DFT results

Task: estimate the LDA result for monoclinic SnGe2Te3 (Cm).
Answer: calculated energy gap 0.24 eV

Q: What does HSE06 give for NaO (C2/m)?
A: The calculated energy gap is 4.06 eV.

Task: estimate the r2SCAN result for orthorhombic IrRu5MoW (Amm2).
Answer: calculated energy gap 0.00 eV

Q: What does PBEsol give for trigonal Al2InBAs4 (P3m1) (cell parameters taken from InAl2BP4)?
A: The calculated energy gap is 0.00 eV.

Task: estimate the LDA result for orthorhombic GaAgZr2 (Pmm2).
Answer: calculated energy gap 0.00 eV

In the lab, InS (orthorhombic, Pnnm) shows a band gap of 2.11 eV (single crystal, 10 K, optical absorption).
Q: What does DD-r2SCANH give for monoclinic indium monosulfide (C2/m)?
A: The calculated energy gap is 2.05 eV.

Measurements on NiGa2S4 (P-3m1) find a band gap of 1.6 eV (0 K, indirect absorption edge against temperature).
Q: What does r2SCANh give for NiGa2S4 (C2/m)?
A: The calculated energy gap is 1.80 eV.

Task: estimate the r2SCAN result for trigonal Al4N3P (P3m1) (cell parameters taken from Ga4N3P).
Answer: calculated energy gap 0.00 eV

Task: estimate the HSE06 result for trigonal HgZnSeTe (P3m1) ((001)-plane biaxial strain: +1.5%).
Answer: calculated energy gap 0.23 eV

Q: What does r2SCAN give for triclinic Ba2Te2SeS (P1) (remark: doubtful: the k-mesh, or the interpolation on it, may be too coarse)?
A: The calculated energy gap is 0.66 eV.

Task: estimate the r2SCAN+SOC result for trigonal NbRu2Zr3N6 (P3m1).
Answer: calculated energy gap 0.00 eV

Q: What does HSE06 give for cubic RuMoVTi (F-43m) (cell parameters taken from TiVMoCo)?
A: The calculated energy gap is 0.00 eV.

Q: What does HSE06 give for trigonal Lu3As2S (P-3m1) (cell parameters taken from Sc3As2S)?
A: The calculated energy gap is 0.00 eV.

Task: estimate the PBEsol+SOC result for tetragonal PdHfSrAs2 (I-4m2) (cell parameters taken from SrHfNiAs2).
Answer: calculated energy gap 0.00 eV

Q: What does M06-SX give for Cd2Zn2Se3Te (R3m)?
A: The calculated energy gap is 1.40 eV.

Task: estimate the OFR2 result for orthorhombic PbGe2S2Se (Cmc2_1) (cell parameters taken from PbSn2S2Se).
Answer: calculated energy gap 1.33 eV